First-principles data

SnInAu6 (Cmmm), +2.25% shear, axes [100] and [010]
functional: optB88-vdW
DOS near EF (about ±0.2 eV): 0.364 states/eV per atom

Sn2Ta (P6_422)
functional: DFT-PBEsol
density: 11.49 g/cm³
nearest-neighbor distance averaged over all atoms: 2.898 Å
cell length a: 5.327 Å
c: 7.377 Å
average Ta-site bond length (10 nearest neighbors): 3.005 Å

Sn6CoLa (P4/mmm), under 1.5 GPa pressure
functional: DFT-r2SCAN
cell length a: 4.427 Å
c: 10.49 Å
density: 7.350 g/cm³
nearest-neighbor distance averaged over all atoms: 2.855 Å
minimum first-shell distance around Sn: 2.691 Å
maximum first-shell bond length around tin: 3.463 Å

MoNbS4 (R3m), +1.5% shear, axes [11-20] and [1-100]
functional: DFT (LDA)
calculated band gap: 0.00 eV

PtAgKF6 (P312), -1% equibiaxial strain in (0001)
functional: DFT-r2SCAN
strain component in the direction normal to (0001): 2.026 %

Ga2TeS (R3m), under uniaxial strain of -3% in the [1-100] direction, other dimensions fixed
functional: evGW0@r²SCAN
calculated band gap: 1.66 eV

IrCu5 (Cmmm)
functional: PET-OMat-S (machine-learned potential)
E_form: 0.07 eV per atom

MoTi2Se2Te4 (P3m1), in the Ta2MoSe2Te4 lattice
functional: DFT (LDA)
DOS near EF (about ±0.2 eV): 0.452 states/eV per atom

MoWTaN3 (R3), +0.75% axial strain in the [0001] direction
functional: OFR2
DOS near EF (about ±0.4 eV): 0.432 states/eV per atom

VTi4Ge3 (I4/mcm), -1.2% axial strain in the [110] direction
functional: DFT-r2SCAN
mean strain normal to the load axis: 0.259 %

C3H12InN (R3m)
functional: SevenNet-0+D3(BJ) (machine-learned potential)
remark: doubtful: it relaxed to a cell whose proportions differ from the given one's by over 8%
average volume per atom: 11.4 A^3/atom

GaNi3C (Pm-3m)
functional: DFT-r2SCAN
Poisson's ratio (Voigt–Reuss–Hill average): 0.354
polycrystalline P-wave velocity: 6.164 km/s
transverse sound velocity vt of the polycrystalline aggregate: 2.932 km/s
Debye temperature from elastic constants: 448.3 K

CoGaF6 (R-3), +1.5% axial strain in the [0001] direction
functional: LDA+U
magnetic moment per atom: 0.50 Bohr magnetons per atom

Sn3Fe3Mn2 (Pmmm), in the Mn2Fe3Ga3 lattice
functional: DFT-r2SCAN
DOS near EF (about ±0.2 eV): 0.532 states/eV per atom
DOS spin polarization near EF: -12.79 %
highest spin magnetic moment among all atomic sites: 2.992 Bohr magnetons

HfGe2SiO8 (Pmmn)
functional: DFT-HSE06
calculated band gap: 3.95 eV

cubic GaMn3 (Fm-3m), under 3 GPa pressure
functional: DFT (LDA)
DOS near EF (about ±0.2 eV): 1.182 states/eV per atom
average vF: 1.681 10⁵ m/s
DOS spin polarization near EF: 78.99 %
highest spin magnetic moment among all atomic sites: 1.885 Bohr magnetons
measured: GaMn3 (I4/mmm) at ambient pressure: ordered moment = 3 μB (powder, for Mn, neutron diffraction)

C7H6As2 (P2_1)
functional: rVV10
bulk modulus: 12 GPa

Ga2AsBi (I-42d), under 3 GPa pressure
functional: SCAN
average volume per atom: 25.6 A^3/atom

Ga2CS (P-4m2)
functional: DFT-PBEsol
E_form: -0.14 eV per atom

Hg8Se3Te5 (P3m1)
functional: revPBE0
remark: doubtful: the run may have ended in a false, metastable or unconverged electronic or spin state
calculated band gap: 0.40 eV

Ni2SSe2 (R-3m)
functional: rev-vdW-DF2
average volume per atom: 16.1 A^3/atom

Pd2Hf (I4/mmm)
functional: mBEEF
DOS near EF (about ±0.2 eV): 0.568 states/eV per atom
average vF: 4.665 10⁵ m/s

Sn3Mg4 (Immm), under 2 GPa pressure
functional: DFT (LDA)
DOS near EF (about ±0.2 eV): 0.366 states/eV per atom

GaIn3PdSr (Cm)
functional: DFT-HSE06
average volume per atom: 23.6 A^3/atom